{"formula": "Ag3P11", "sg": "Cm", "xc": "DFT-PBE", "volume per atom [Å³/atom]": 20.9, "experiment": "volume = 20.31 Å³/atom (diffraction)"}
{"formula": "Hg3Tl2Se4", "sg": "C2/c", "xc": "DFT-r2SCAN", "volume per atom [Å³/atom]": 29.6, "experiment": "volume = 27.26 Å³/atom (293 K, diffraction)"}
{"formula": "Na2OHI", "sg": "Pnma", "xc": "DFT-PBE", "volume per atom [Å³/atom]": 28.1}
{"formula": "Lu2O3", "sg": "R-3c", "case": "no spin", "xc": "DFT-HSE06", "volume per atom [Å³/atom]": 13.7, "experiment": "Lu2O3 (I213): volume = 14.02 Å³/atom (diffraction)"}
{"formula": "SnCaBa", "sg": "F-43m", "xc": "DFT-r2SCAN", "volume per atom [Å³/atom]": 43.1}
{"formula": "BaAg2Sn2", "sg": "I4/mmm", "xc": "DFT-PBE", "volume per atom [Å³/atom]": 27.7, "experiment": "volume = 26.26 Å³/atom (diffraction)"}
{"formula": "Al2MgGeO6", "sg": "P-1", "xc": "DFT-r2SCAN", "volume per atom [Å³/atom]": 9.0}
{"formula": "AuV3N", "sg": "Pm-3m", "xc": "DFT-r2SCAN", "volume per atom [Å³/atom]": 12.7}
{"formula": "TlSrI3", "sg": "Cmcm", "xc": "r²SCAN+rVV10", "volume per atom [Å³/atom]": 42.1}
{"formula": "Li3In2", "sg": "R-3m", "xc": "DFT-PBE", "volume per atom [Å³/atom]": 19.2, "experiment": "volume = 19.18 Å³/atom (diffraction)"}
{"formula": "LiAgF4", "sg": "I-4", "xc": "DFT-r2SCAN", "volume per atom [Å³/atom]": 14.1}
{"formula": "Cu5BaGe3", "sg": "Cmcm", "xc": "DFT-r2SCAN", "volume per atom [Å³/atom]": 17.0}
{"formula": "Mn3Ti3BP2", "sg": "P-62m", "xc": "DFT-r2SCAN", "volume per atom [Å³/atom]": 12.2}
{"formula": "B2 CsF", "xc": "DFT-r2SCAN", "volume per atom [Å³/atom]": 24.0, "experiment": "CsF (Fm-3m): volume = 27.11 Å³/atom (diffraction)"}
{"formula": "SnHgSr", "sg": "P63mc", "xc": "DFT-PBE", "volume per atom [Å³/atom]": 29.9}
{"formula": "Sc7Mg3Zr2Si8", "sg": "P2/m", "xc": "DFT-r2SCAN", "volume per atom [Å³/atom]": 18.7}
{"formula": "MoNaN2", "sg": "R3m", "xc": "DFT-r2SCAN", "volume per atom [Å³/atom]": 11.1}
{"formula": "Ti3Sb", "sg": "P63/mmc", "xc": "DFT-r2SCAN", "volume per atom [Å³/atom]": 17.7, "experiment": "Ti3Sb (Pm-3n): volume = 17.76 Å³/atom (diffraction)"}
{"formula": "Cs2SiH2Br4", "sg": "I4/mmm", "xc": "r²SCAN+rVV10", "volume per atom [Å³/atom]": 32.0}
{"formula": "RhCoFeMn", "sg": "F-43m", "xc": "DFT-PBE", "volume per atom [Å³/atom]": 12.9}
{"formula": "CuK2Sb", "sg": "Cmcm", "xc": "r²SCAN+rVV10", "volume per atom [Å³/atom]": 31.7}
{"formula": "CuMo2Br3Cl4", "sg": "P21/m", "xc": "DFT-r2SCAN", "volume per atom [Å³/atom]": 28.7}
{"formula": "YBO3", "sg": "P212121", "xc": "DFT-r2SCAN", "volume per atom [Å³/atom]": 11.8, "experiment": "YBO3 (Cmcm): volume = 10.89 Å³/atom (diffraction)"}
{"formula": "SnNaC6", "sg": "P-1", "xc": "r²SCAN+rVV10", "volume per atom [Å³/atom]": 13.8}